Calculated properties

SevenNet-l3i5 (machine-learned potential) predicts that MgScAlO₄ (R3m) (+0.8% uniaxial strain along [11-20]) has a strain energy Es of 0.384 meV per atom and a tension-positive uniaxial stress of 1.385 GPa.
SCAN gives HfTa₃C₂N₂ (P3m1) a DOS within ~0.2 eV of EF of 0.395 states/eV per atom.
SevenNet-l3i5 (machine-learned potential) gives In₃P₂As (P3m1) (-1% biaxial strain in the (0001) plane) a strain energy Es of 2.004 meV per atom and an average in-plane stress (tensile positive) of -1.194 GPa.
PBE+D3(BJ) gives MoSTe (R3m) a lowest zone-centre optic mode frequency (negative when imaginary) of 162.4 cm-1.
MACE-MPA-0 (machine-learned potential) gives NiPd (R-3m) an E_f of 0.06 eV/atom.
WC gives Nb₂CN (R3̄m) a DOS within ~0.4 eV of EF of 0.321 states/eV per atom.
PBE+U gives Gd₆Rh₇Ga₈Sn₈ (Fm3̄m) a net magnetization of 1.51 Bohr magnetons per atom.
DFT-LDA gives Co₂PtPd (Pmmm) (no spin) a DOS within ~0.4 eV of EF of 2.289 states/eV per atom.
GGA-PBE predicts that ZrTaCu₂ (P4mm) has a DOS within ~0.4 eV of EF of 0.880 states/eV per atom.
r²SCAN predicts that ordered AlAs₀.₇₅Sb₀.₂₅ (Pmm2) (remark: without LO-TO splitting) has a highest phonon wavenumber at q = 0 (without LO–TO splitting) of 380 cm-1.
Experiment gives CdSe (P63mc) a shear modulus of 15.3 GPa, a Young's modulus of 50 GPa, a C11 of 74.1 GPa, a C12 of 45.2 GPa (single crystal, 298 K), a C13 of 39.3 GPa (at room temperature, on a single crystal) and a C33 of 83.55 GPa (hexagonal, single crystal, 298 K). PET-MAD-S 1.6 (machine-learned potential) gives wurtzite CdSe a Hill shear modulus of 16.19 GPa, a modulus of elasticity (Hill average) of 43.69 GPa, an elastic stiffness coefficient c11 of 71.89 GPa, an elastic stiffness coefficient c12 of 37.94 GPa, an elastic stiffness coefficient c13 of 34.75 GPa and an elastic stiffness coefficient c33 of 75.59 GPa.
Experimentally, unstrained NdSe (cubic, Fm-3m) has an ordered moment of 1.57 μB (for Nd, 4.2 K). DFT-LDA gives NdSe (Fm3̄m) (on the lattice of NdTe) a DOS within ~0.2 eV of EF of 3.242 states/eV per atom, a Fermi velocity averaged over the Fermi surface of 0.572 10⁵ m/s, a spin polarization near the Fermi level of 95.02 % and a maximum spin magnetic moment on a single atom of 3.964 μB.
LAK predicts that purple plague (AuAl2) (Fm-3m) has a DOS within ~0.2 eV of EF of 0.294 states/eV per atom and a Fermi velocity averaged over the Fermi surface of 11.31 10⁵ m/s.
GGA-PBE gives Pb₂TiSnO₆ (Amm2) (remark: doubtful: the cell's symmetry or starting geometry may have kept it from a lower structure) an electron effective mass m* of 0.36 m_0.
GGA-PBE predicts that Rb₄Si₂GeCS₂ (Cm) (+1.6% uniaxial strain along [100]) has an electron effective mass m* of 0.26 m_0.
GGA-PBEsol gives In₂GaAlN₄ (Cm) (+2.4% biaxial strain in the (001) plane, other dimensions held) a direction-averaged hole mass mh (harmonic mean) of 0.220 m_0, a strain energy Es of 16.08 meV per atom and an average in-plane stress (tensile positive) of 8.019 GPa.